Calculated properties

hybrid DFT (HSE06) run on Li3Fe2(PO4)3 (space group P21/c) finished: calculated band-gap energy = 3.97 eV
hybrid DFT (HSE06) run on PdN₂F₃ (space group C2/m, No. 12) finished: calculated band-gap energy = 2.13 eV
hybrid DFT (HSE06) run on Mn₂Tl₃Cl₂F₅ (space group I4/mmm, No. 139) finished: calculated band-gap energy = 3.99 eV
r2SCAN+rVV10 run on Pa₃Tl₄LiSe₈ (space group R3̄m, No. 166) finished: calculated band-gap energy = 0.00 eV
r2SCAN+U+rVV10 run on WTlNaCl₆ (space group P3̄1c, No. 163) finished: calculated band-gap energy = 1.57 eV
hybrid DFT (HSE06) run on Co₂Fe (space group P3̄m1, No. 164) finished: calculated band-gap energy = 0.00 eV
hybrid DFT (HSE06) run on C₁₉H₁₂BrN (space group P1̄, No. 2) finished: calculated band-gap energy = 3.37 eV
hybrid DFT (HSE06) run on NbTlFr₂O₄ (space group I4̄, No. 82) finished: calculated band-gap energy = 3.49 eV
hybrid DFT (HSE06) run on AlNSCl₃ (space group P2₁/c, No. 14) finished: calculated band-gap energy = 3.57 eV
hybrid DFT (HSE06) run on BiNa₂Cs₄P (space group P6̄m2, No. 187) finished: calculated band-gap energy = 0.72 eV
hybrid DFT (HSE06) run on MnLiNaCl₆ (space group P312, No. 149) finished: calculated band-gap energy = 2.11 eV
DFT (r2SCAN) run on Al₃Pd₇ (space group C2/m, No. 12) finished: calculated band-gap energy = 0.00 eV
DFT (r2SCAN) run on Al₅Sr (space group P6/mmm, No. 191) finished: calculated band-gap energy = 0.00 eV
hybrid DFT (HSE06) run on Rb₈As₂Se (space group Immm, No. 71) finished: calculated band-gap energy = 0.83 eV
DFT (r2SCAN) run on Pd₅YCaP₂ (space group P4/mmm, No. 123) finished: calculated band-gap energy = 0.00 eV
DFT (r2SCAN) run on Rh₅Fe₄Cr (space group P4/mmm, No. 123) finished: calculated band-gap energy = 0.00 eV
DFT (r2SCAN) run on Y₂LaS₄ (space group Cmcm, No. 63) finished: calculated band-gap energy = 0.00 eV
hybrid DFT (HSE06) run on Bi₂ZnCa₂ (space group Ibam, No. 72) finished: calculated band-gap energy = 0.00 eV
hybrid DFT (HSE06) run on Cr2PaNpO8 (space group C2) finished: calculated band-gap energy = 2.92 eV
DFT (r2SCAN) run on Ga₂Ta₂Y (space group I4/mmm, No. 139) finished: calculated band-gap energy = 0.00 eV
hybrid DFT (HSE06) run on Na₆Po₂O (space group P3̄m1, No. 164) finished: calculated band-gap energy = 1.39 eV
DFT (r2SCAN) run on Mg₂CuLaS₄ (space group Cmcm, No. 63) finished: calculated band-gap energy = 1.47 eV
hybrid DFT (HSE06) run on Mg2ScSbO6 (space group R3) finished: calculated band-gap energy = 5.71 eV
DFT (r2SCAN) run on GaZn₃La₄ (space group R3̄m, No. 166) finished: calculated band-gap energy = 0.00 eV
DFT (r2SCAN) run on Na₄P₂O₇ (space group P2₁2₁2₁, No. 19) finished: calculated band-gap energy = 5.20 eV
GW (G0W0@r2SCAN) run on CaSr₂O₃ (space group Fddd, No. 70) finished: calculated band-gap energy = 5.83 eV
r2SCAN+rVV10 run on C12H20ClN5 (space group P-1) finished: calculated band-gap energy = 4.00 eV
hybrid DFT (HSE06) run on HgIBr (space group Cmc21) finished: calculated band-gap energy = 2.96 eV [experimental value: HgIBr (alloy, Cmc21): band gap = 2.7 eV (approximate absorption edge from UV-vis diffuse reflectance)]
hybrid DFT (HSE06) run on K₃BN₂ (space group R3̄c, No. 167) finished: calculated band-gap energy = 2.91 eV
hybrid DFT (HSE06) run on CrAlMgS₄ (space group Imma, No. 74) finished: calculated band-gap energy = 2.79 eV
hybrid DFT (HSE06) run on Zn₂K₃HF₆ (space group I4/mmm, No. 139) finished: calculated band-gap energy = 5.12 eV
hybrid DFT (HSE06) run on C16H18FNO2 (space group C2) finished: calculated band-gap energy = 5.06 eV